Simulation summary

- Rb2KOCl in Cmcm, (110) surface, 3.9 Å film: HSE12s computed minimum direct band gap 1.780 eV
- orthorhombic Cd3Zn2S4Te in Imm2, neutral cadmium vacancy (site 1 of 3), pure-element reservoirs, 30-atom supercell: TM (remark: doubtful: it includes the strain energy of another functional's geometry) energy of formation 1.93 eV
- monoclinic Pb6SSe3Te2 in C2/m, neutral lead interstitial, pure-element reservoirs, 36-atom supercell: PBEsol (remark: doubtful) energy of formation 2.19 eV
- rutile SnO2 in P42/mnm, Pd substituting for Sn, 25% Pd: HSE06 computed widest gap in the density of states around EF 1.837 eV, computed energy separation between the highest filled and lowest empty states 1.837 eV [expt.: undoped SnO2 (P42/mnm): band gap 3.6 eV (300 K, optical)]
- orthorhombic Pt2PdB (100) in Cmcm, 8.4 Å thick layer: r2SCAN+SOC electronic DOS in a window of about ±0.2 eV centered on the Fermi energy 0.504 states/eV per atom
- hexagonal MgRh6SiAs3 in P-6m2, neutral antisite magnesium on the arsenic sublattice, pure-element reservoirs, 33-atom supercell: r²SCAN energy of formation 1.04 eV
- tetragonal ZrTa2Al4 (101) in I4/mmm, 8.4 Å thick layer: HSE06 computed energy gap 0.00 eV
- orthorhombic RuPdGeSi in Pmn21, substitutional lead on the silicon site, 1 out of 8: PET-MAD-S 1.6 (machine-learned potential) substitution energy E_sub 2.17 eV
- trigonal TaPt3Se8 in P-3m1, substitutional sulfur on the selenium site (site 2 of 4), 1 out of 24: rVV10 electronic DOS in a window of about ±0.4 eV centered on the Fermi energy 0.329 states/eV per atom
- Ir3RhAl4 in I4/mmm: PBEsol electronic DOS in a window of about ±0.4 eV centered on the Fermi energy 0.326 states/eV per atom
- V2NbTa2C5 in R3m, neutral Nb-on-Ta antisite (site 2 of 2), 40-atom cell, from the pure elements: PBEsol energy of formation 0.09 eV
- tetragonal Fr4TeO5 in I4, substitutional niobium on the tellurium site, 1 out of 4: r²SCAN net μ_spin per cell 1 μB